{"formula": "orthorhombic Hg3Zn3Se2Te4", "sg": "Pmm2, #25", "case": "gold at the mercury position (AuHg) (site 2 of 3), 1 of 6 replaced", "xc": "r2SCAN", "lattice parameter a [Å]": 4.287, "cell length b [Å]": 4.351, "lattice constant c [Å]": 18.84, "average bond length at the dopant site (4 nearest neighbors) [Å]": 2.651, "ΔV_atom/V_atom [%]": -1.537}
{"formula": "orthorhombic Sr4Ga12Al15Si", "sg": "Imm2, #44", "xc": "r2SCAN", "lattice parameter a [Å]": 9.052, "cell length b [Å]": 9.085, "lattice constant c [Å]": 15.69}
{"formula": "trigonal SbS", "sg": "P-3m1, #164", "case": "arsenic at the antimony position (AsSb) (site 2 of 3), 1 of 24 replaced", "xc": "rVV10", "lattice parameter a [Å]": 4.057, "lattice constant c [Å]": 22.26, "average bond length at the dopant site (6 nearest neighbors) [Å]": 2.793, "ΔV_atom/V_atom [%]": 0.210}
{"formula": "SrMoNiP2", "sg": "I-4m2", "xc": "r2SCAN", "lattice parameter a [Å]": 3.913, "lattice constant c [Å]": 12.14}
{"formula": "monoclinic MnCo4Pd", "sg": "P2/m, #10", "case": "platinum at the palladium position (PtPd), 1 of 6 replaced", "xc": "r2SCAN", "lattice parameter a [Å]": 4.385, "cell length b [Å]": 2.644, "lattice constant c [Å]": 6.305, "average bond length at the dopant site (12 nearest neighbors) [Å]": 2.619, "ΔV_atom/V_atom [%]": 0.199}
{"formula": "WReS4", "case": "selenium at the sulfur position (SeS) (site 3 of 4) in a sheet, 1 of 24 replaced", "xc": "r2SCAN", "lattice parameter a [Å]": 6.468, "cell length b [Å]": 6.467, "height difference Δz between the highest and lowest atoms [Å]": 3.545, "average bond length at the dopant site (3 nearest neighbors) [Å]": 2.578, "relative change in area per atom [%]": 0.383}
{"formula": "tetragonal YV2Al4", "sg": "I4/mmm, #139", "xc": "r2SCAN", "lattice parameter a [Å]": 6.718, "lattice constant c [Å]": 5.181, "D_calc [g/cm^3]": 4.242, "average nearest-neighbor distance [Å]": 2.659, "minimum interatomic distance [Å]": 2.590}
{"formula": "trigonal RuRh7Pt4", "sg": "P-3m1, #164", "xc": "r2SCAN", "lattice parameter a [Å]": 2.721, "lattice constant c [Å]": 26.67}
{"formula": "hexagonal Mn3SnGe2", "sg": "P6/mmm, #191", "case": "cadmium at the tin position (CdSn), 1 of 6 replaced", "xc": "r2SCAN", "lattice parameter a [Å]": 5.309, "lattice constant c [Å]": 3.996, "average bond length at the dopant site (6 nearest neighbors) [Å]": 2.678, "ΔV_atom/V_atom [%]": 0.646}
{"formula": "monoclinic KYGeS4", "sg": "P2_1, #4", "xc": "HSE06", "lattice parameter a [Å]": 6.520, "cell length b [Å]": 6.690, "lattice constant c [Å]": 8.716, "measured": "a = 6.428, b = 6.641, c = 8.612 Å (single crystal, 293 K, single-crystal X-ray diffraction, on the paper's own axes)"}
{"formula": "CaTi2O4-type MgAl2O4", "case": "phosphorus at the magnesium position (PMg), 16.7% P-doped", "xc": "HSE06", "lattice parameter a [Å]": 2.782, "cell length b [Å]": 9.205, "lattice constant c [Å]": 9.530, "average bond length at the dopant site (6 nearest neighbors) [Å]": 2.291, "ΔV_atom/V_atom [%]": 2.684}
{"formula": "tetragonal Nb2Ru3In", "sg": "P4/mmm, #123", "xc": "r2SCAN", "lattice parameter a [Å]": 3.185, "lattice constant c [Å]": 9.475, "D_calc [g/cm^3]": 10.43, "average nearest-neighbor distance [Å]": 2.716, "minimum interatomic distance [Å]": 2.680}
{"formula": "rhombohedral LaFeSi2", "sg": "R-3m, #166", "xc": "PBEsol", "lattice parameter a [Å]": 3.912, "lattice constant c [Å]": 15.97, "D_calc [g/cm^3]": 5.905, "average nearest-neighbor distance [Å]": 2.517, "minimum interatomic distance [Å]": 2.331}
{"formula": "cubic V2MoCr", "sg": "Fm-3m, #225", "xc": "r2SCAN", "lattice parameter a [Å]": 5.963, "D_calc [g/cm^3]": 7.826, "average nearest-neighbor distance [Å]": 2.582, "minimum interatomic distance [Å]": 2.582}
{"formula": "orthorhombic Au7AgIn6Sn2", "sg": "Pmm2, #25", "case": "bismuth at the tin position (BiSn) (next to 2 Ag and 5 Au), 1 of 4 replaced", "xc": "r2SCAN", "lattice parameter a [Å]": 3.760, "cell length b [Å]": 8.666, "lattice constant c [Å]": 10.53, "average bond length at the dopant site (7 nearest neighbors) [Å]": 3.058, "ΔV_atom/V_atom [%]": 0.632}
{"formula": "orthorhombic InGa5Al2N8", "sg": "C222, #21", "xc": "HSE06", "lattice parameter a [Å]": 9.054, "cell length b [Å]": 9.051, "lattice constant c [Å]": 4.521}
{"formula": "kesterite-type Cu2ZnSnS4", "case": "calcium at the zinc position (CaZn), 1 of 4 replaced", "xc": "r2SCAN", "lattice parameter a [Å]": 5.445, "lattice constant c [Å]": 11.02, "average bond length at the dopant site (4 nearest neighbors) [Å]": 2.642, "ΔV_atom/V_atom [%]": 3.008}
{"formula": "PbSn3Te4", "sg": "Cmmm", "case": "Bi substituting for Sn (site 1 of 2), 1 in 12", "xc": "r2SCAN", "lattice parameter a [Å]": 9.067, "cell length b [Å]": 12.86, "lattice constant c [Å]": 4.539, "average bond length at the dopant site (6 nearest neighbors) [Å]": 3.179, "ΔV_atom/V_atom [%]": 0.280}
{"formula": "tetragonal CoGa5", "sg": "I4/mcm, #140", "case": "aluminum at the gallium position (AlGa) (2-fold site), 1 of 20 replaced", "xc": "r2SCAN", "lattice parameter a [Å]": 6.341, "lattice constant c [Å]": 9.255, "average bond length at the dopant site (2 nearest neighbors) [Å]": 2.314, "ΔV_atom/V_atom [%]": -0.440}
{"formula": "VMn3Te8", "case": "free-standing 2D crystal", "xc": "r2SCAN", "lattice parameter a [Å]": 7.621, "height difference Δz between the highest and lowest atoms [Å]": 3.181}
{"formula": "α-rhombohedral B", "case": "selenium at a substitutional site (SeB) (7-fold site), 1 of 48 replaced", "xc": "r2SCAN", "lattice parameter a [Å]": 4.972, "lattice constant c [Å]": 12.53, "average bond length at the dopant site (7 nearest neighbors) [Å]": 2.157, "ΔV_atom/V_atom [%]": 4.545}
{"formula": "orthorhombic Ti7VSi8", "sg": "Pmmm, #47", "case": "germanium at the silicon position (Ge_Si) (next to 4 Si, 7 Ti and 1 V), 1 of 16 replaced", "xc": "r2SCAN", "lattice parameter a [Å]": 4.198, "cell length b [Å]": 7.180, "lattice constant c [Å]": 7.579, "average bond length at the dopant site (12 nearest neighbors) [Å]": 2.768, "ΔV_atom/V_atom [%]": 0.742}
{"formula": "cubic MgAgBi", "sg": "F-43m, #216", "xc": "r2SCAN", "lattice parameter a [Å]": 6.674, "D_calc [g/cm^3]": 7.622, "average nearest-neighbor distance [Å]": 2.890, "minimum interatomic distance [Å]": 2.890}
{"formula": "rhombohedral Ga2Al2BAs5", "sg": "R3m, #160", "case": "germanium at the aluminum position (GeAl) (site 2 of 2), 1 of 8 replaced", "xc": "r2SCAN", "lattice parameter a [Å]": 3.910, "lattice constant c [Å]": 47.97, "average bond length at the dopant site (4 nearest neighbors) [Å]": 2.470, "ΔV_atom/V_atom [%]": 0.529}